Simulation summary

Within r2SCAN, Sr₂AsBr in R-3m is found to have a calculated least direct gap of 1.84 eV.

Within HSE06, orthorhombic ordered Cs<sub>0.2</sub>Na<sub>0.2</sub>Li<sub>0.6</sub>Cl in Pmc2<sub>1</sub> is found to have a calculated least direct gap of 6.49 eV.

trigonal Rb<sub>2</sub>TlI<sub>3</sub> in P-3m1 was studied in HSE06, where its calculated least direct gap equals 3.89 eV.

Within HSE06, monoclinic TlBiO<sub>2</sub> in P2 is found to have a calculated least direct gap of 2.56 eV, a density of 8.39 g/cm³ and an energy above competing phases of 27 meV/atom.

Within r2SCAN+U, monoclinic CuNiCo<sub>2</sub>O<sub>4</sub> in P2/m is found to have a calculated least direct gap of 0.98 eV.

triclinic (HF)<sub>3</sub>(NF<sub>3</sub>) in P1 was studied in HSE06, where its calculated least direct gap equals 9.29 eV.

tetragonal CsPb<sub>2</sub>F<sub>5</sub> in I4/mmm was studied in HSE06, where its calculated least direct gap equals 4.77 eV.

monoclinic NiCr<sub>2</sub>Se<sub>3</sub>S in Cm was studied in r2SCAN, where its calculated least direct gap equals 0.43 eV.

TlOBr in R-3m was studied in HSE06, where its calculated least direct gap equals 1.26 eV.

Within HSE06, K2Te3 in Pnma is found to have a calculated least direct gap of 1.52 eV.

Within r2SCAN, Ra2BeF6 in P-3m1 is found to have a calculated least direct gap of 8.21 eV.

tetragonal KSn<sub>2</sub>Br<sub>5</sub> in I4/mcm was studied in HSE06, where its calculated least direct gap equals 3.28 eV.

Within HSE06, tetragonal NaBaOI in P4/nmm is found to have a calculated least direct gap of 1.30 eV.

hexagonal AgNbS<sub>2</sub> in P6<sub>3</sub>mc was studied in HSE06, where its calculated least direct gap equals 1.20 eV.

Cs2ZnSiTe4 in I-42m was studied in HSE06, where its calculated least direct gap equals 2.31 eV.

Within HSE06, monoclinic Te<sub>3</sub>O<sub>5</sub>F<sub>2</sub> in P2<sub>1</sub> is found to have a calculated least direct gap of 4.41 eV and a calculated band gap with spin-orbit coupling of 4.25 eV.

monoclinic SrPtIr<sub>2</sub>O<sub>6</sub> in C2/m was studied in r2SCAN, where its calculated least direct gap equals 1.49 eV.

SrCaSi in P-62m was studied in HSE06, where its calculated least direct gap equals 0.24 eV.

RbGaAl2Te5 in Cm was studied in HSE06, where its calculated least direct gap equals 1.53 eV.

Within HSE06+D3, monoclinic PdIBr in P2<sub>1</sub> is found to have a calculated least direct gap of 1.43 eV, a density of 6.32 g/cm³ and an energy above competing phases of 10 meV/atom.

In experiments on BaBiO2Cl (Cmcm), the band gap is 3.71 eV (powder, UV-vis diffuse reflectance). orthorhombic BaBiO<sub>2</sub>Cl in Cmcm was studied in HSE06, where its calculated least direct gap equals 4.39 eV and its calculated band gap with spin-orbit coupling equals 4.08 eV.

Experiment gives GeI2 (P-3m1) a band gap of 2.59 eV (optical measurement). Within HSE06, CdI2-type germanium diiodide is found to have a calculated least direct gap of 2.59 eV.

monoclinic IrBiAs in P2<sub>1</sub>/c was studied in r2SCAN, where its calculated least direct gap equals 0.39 eV.

Experimentally, ZrO2 (monoclinic, P21/c) has a smallest direct gap of 5.3 eV (electron energy loss spectroscopy). orthorhombic zirconia in Pca2<sub>1</sub> was studied in HSE06, where its calculated least direct gap equals 5.63 eV.

orthorhombic BeB<sub>2</sub>S<sub>4</sub> in Pna2<sub>1</sub> was studied in r2SCAN, where its calculated least direct gap equals 2.61 eV.

Within r2SCAN+rVV10, triclinic NaB<sub>2</sub>F<sub>7</sub> in P1 is found to have a calculated least direct gap of 9.67 eV.

rhombohedral CsGeBr3 in R3m was studied in HSE06, where its calculated least direct gap equals 1.31 eV.

Within HSE06, tetragonal NaCaBi in P4/nmm is found to have a calculated least direct gap of 1.19 eV and a density of 4.11 g/cm³.

Within HSE06, tetragonal BeScF<sub>5</sub> in I-4 is found to have a calculated least direct gap of 9.23 eV.

hexagonal Li<sub>4</sub>BaSb<sub>2</sub> in P6<sub>3</sub>/mmc was studied in HSE06, where its calculated least direct gap equals 1.67 eV.

triclinic Rb<sub>3</sub>LuGe<sub>3</sub>O<sub>9</sub> in P1 was studied in r2SCAN, where its calculated least direct gap equals 4.07 eV.

Within r2SCAN, hexagonal NaCdP in P6<sub>3</sub>/mmc is found to have a calculated least direct gap of 0.73 eV.